DFT results

compound	symmetry	case	method	remark	result	measured
VSnS4	No. 10	-	PBE+D3(BJ)	-	density of states N(E) averaged over approximately EF ± 0.2 eV 0.444 states/eV per atom; spin polarization near the Fermi level 57.96 %; highest spin magnetic moment among all atomic sites 0.717 μ_B	-
ZrOS(001) surface	No. 198	5.7 Å thick film	HSE06@PBE	-	calculated smallest valence-to-conduction band gap at the same k-point 3.721 eV	-
monoclinic Ag2CO3	-	-	r2SCAN meta-GGA	-	atomic volume 12.5 Å^3/atom	volume = 12.57 Å³/atom (diffraction)
Ga2PAs	P3m1	(11-20) surface, 3.9 Å film	r²SCAN+SOC	doubtful: it includes the strain energy of another functional's geometry	surface energy per unit area 0.58 J/m^2	-
tetragonal WSi2(001) surface	No. 139	3.9 Å thick film	GGA-PBE	-	work function Φ 4.51 eV	WSi2 (I4/mmm): work function = 4.62 eV
ZrTiN2	P-6m2	-	DFT-LDA	doubtful: it includes the strain energy of another functional's geometry	enthalpy of formation -2.03 eV per atom	-
AlB2-type MgB2(11-20) surface	No. 191	6.2 Å thick film	r2SCAN meta-GGA	-	work function Φ 4.34 eV	-
MoRu2Al(110) surface	No. 225	4.3 Å thick film	GGA-PBEsol	-	density of states N(E) averaged over approximately EF ± 0.2 eV 0.630 states/eV per atom	-
ScAl3O6	No. 164	neutral scandium-site vacancy, vs. pure elements, 40 atoms/cell	GGA-PBEsol	-	defect formation energy 13.58 eV	-
Zn3CdS2SeTe	Cm	-	r2SCAN meta-GGA	-	effective mass of electrons 0.16 m_0	-
Cd2SSe	No. 166	substitutional chlorine impurity at the sulfur site, with 25% chlorine	GGA-PBE	-	cell parameter a 4.012 Å; c-axis lattice parameter 19.58 Å; ⟨dNN⟩ (dopant site, 6-fold coordination) 2.900 Å; change in average atomic volume 2.389 %	-
GaB2As3	Imm2	(100) surface, 5.4 Å film	PBE+D3	doubtful: it includes the strain energy of another functional's geometry	surface energy per unit area 1.12 J/m^2	-
LiRh2Si2	No. 127	neutral silicon-site vacancy, vs. pure elements, 30 atoms/cell	GGA-PBE	-	defect formation energy 1.04 eV	-
YPb2VO6	No. 38	-	vdW-DF	-	hole effective mass mh* harmonically averaged over directions 0.775 m_0	-
WMoO4	No. 65	-	GGA-PBE	doubtful: it includes the strain energy of another functional's geometry	enthalpy of formation -1.91 eV per atom	-
BaTlSiH(11-20) surface	No. 156	9.0 Å thick film	GLLB-SC	-	calculated bandgap 1.25 eV	-
K6Au2Si3Ge5	No. 6	-	optB88-vdW	-	effective mass of electrons 0.81 m_0	-
CdSnSbBi(11-20) surface	No. 160	9.4 Å thick film	GGA-PBEsol	doubtful	density of states N(E) averaged over approximately EF ± 0.2 eV 0.155 states/eV per atom	-
SiGe	No. 44	substitutional bismuth impurity at the germanium site, 1 in every 16 substituted	GGA-PBEsol	-	ΔE_sub 1.17 eV	-
W2Ag(11-20) surface	No. 164	11.6 Å thick film	EAM (force field)	-	surface energy per unit area 1.72 J/m^2	-
AuBe	P213	(001) surface, 9.3 Å film	DFT-LDA	-	work function Φ 5.05 eV	-
AuCuSn8	C222	(010) surface, 5.8 Å film	r2SCAN meta-GGA	-	work function Φ 3.84 eV	-
Hf4TiN5	I4/mmm	Zr substituting for Hf (site 2 of 2), 1 in 20	r2SCAN meta-GGA	-	density of states N(E) averaged over approximately EF ± 0.4 eV 0.332 states/eV per atom	-
AuGe2	Fm-3m	(311) surface, 7.5 Å film	GGA-PBEsol	-	surface energy per unit area 0.69 J/m^2	-